Simulation summary

PET-MAD-S 1.6 (machine-learned potential) run on SnSi3C4 [P-43m], -0.5% uniaxial strain along [111] finished: V/N = 11.6 Å³/atom
PBE+D3 run on SnSiO4 [No. 65], (001) in-plane biaxial strain of +2% finished: V/N = 10.5 Å³/atom
SevenNet-0 (machine-learned potential) run on AlBNSb [No. 8] finished: V/N = 16.3 Å³/atom
PET-OMat-S (machine-learned potential) run on Ti3Mo3Al2C4 [No. 156] finished: V/N = 12.5 Å³/atom
SevenNet-0 (machine-learned potential) run on LiAgF2 [No. 123] finished: V/N = 13.7 Å³/atom
PET-OMat-S (machine-learned potential) run on zinc-blende GaN [No. 216], (110) in-plane biaxial strain of -1.2% finished: V/N = 11.5 Å³/atom; vs measured: unstrained GaN (P63mc): volume 11.52 Å³/atom (diffraction)
PBE run on AgAu4Al [P-6m2] finished: V/N = 17.6 Å³/atom
SevenNet-l3i5 (machine-learned potential) run on BaTiSe3 [No. 38] finished: V/N = 26.6 Å³/atom
TPSS run on wurtzite CdTe finished: V/N = 36.1 Å³/atom; vs measured: CdTe (F-43m): volume 34.01 Å³/atom (diffraction)
PET-OMat-S (machine-learned potential) run on CoPdTe4 [P2/m], -1.6% biaxial strain in the (001) plane finished: V/N = 23.9 Å³/atom
PBE+U run on Li3Cr2O5 [No. 8] finished: V/N = 8.8 Å³/atom
MACE-MPA-0 (machine-learned potential) run on CuCo2Ge2 [No. 51], (100) in-plane biaxial strain of -1.6% finished: V/N = 12.6 Å³/atom
PET-OMat-S (machine-learned potential) run on bct Sn [I4/mmm] finished: V/N = 27.8 Å³/atom; vs measured: volume 29.51 Å³/atom (diffraction)
PBE run on Cu2NiIn [No. 216], at a pressure of 10 GPa finished: V/N = 13.0 Å³/atom
PBE run on Pb2SSe [No. 123] finished: V/N = 28.6 Å³/atom
PBEsol run on InGaNAs [P3m1], -1% biaxial strain in the (0001) plane finished: V/N = 18.6 Å³/atom
PBEsol run on SnGe [No. 44] finished: V/N = 28.6 Å³/atom
PBEsol run on AgZn2Sn [No. 216] finished: V/N = 18.3 Å³/atom
PBE run on cubic perovskite CaHfO3 [Pm-3m], at 4 GPa finished: V/N = 13.7 Å³/atom
PBEsol run on galena (PbS) finished: V/N = 25.6 Å³/atom; vs measured: volume 25.98 Å³/atom (200 K, diffraction)
PBEsol run on 15R-ZnS [No. 160] finished: V/N = 19.2 Å³/atom; vs measured: volume 19.85 Å³/atom (15-layer polytype, diffraction)
PET-OMat-S (machine-learned potential) run on ScHfFe4 [No. 216] finished: V/N = 14.1 Å³/atom
PET-MAD-S 1.6 (machine-learned potential) run on ZnSiN2 [No. 156] finished: V/N = 10.4 Å³/atom
vdW-DF2 run on Mg2Cd [Fm-3m] finished: V/N = 27.5 Å³/atom
EAM (force field) run on CoPd2Ni [No. 156] finished: V/N = 13.2 Å³/atom
PBE run on MgCdSn2O6 [R3], -1.5% biaxial strain in the (11-20) plane finished: V/N = 12.3 Å³/atom
LDA run on AgAuS [No. 63] finished: V/N = 18.5 Å³/atom
r2SCAN run on MgZnO2 [No. 115] finished: V/N = 11.8 Å³/atom
PBE run on Cu2MgSiO4 [No. 164] finished: V/N = 11.0 Å³/atom
r²SCAN+rVV10 run on VN [No. 194] finished: V/N = 8.6 Å³/atom; vs measured: VN (Fm-3m): volume 8.82 Å³/atom (293 K, diffraction)
PBEsol run on Sn2SeTe [R-3m] finished: V/N = 28.6 Å³/atom
MACE-MPA-0+D3(BJ) (machine-learned potential) run on baddeleyite-type HfO2 finished: V/N = 11.6 Å³/atom; vs measured: volume 11.53 Å³/atom (diffraction)